PaOBr3 (C2/m): theory against experiment

### Volume
| source | value | notes |
|---|---|---|
| r2SCAN+rVV10 | 28.75 Å³/atom | calculated |
| r2SCAN+D3(BJ) | 29.12 Å³/atom | calculated |
| CHGNet 0.3.0+D3(BJ) (machine-learned potential) | 29.18 Å³/atom | calculated |
| rVV10 | 29.03 Å³/atom | calculated |
| expt. | 27.98 Å³/atom | diffraction |